NaBiTi2O6 (R3, #146); HSE; calculated E_gap: 4.17 eV; vs lab value: Bi0.5Na0.5TiO3 (rhombohedral perovskite, R3c): band gap 3.3 eV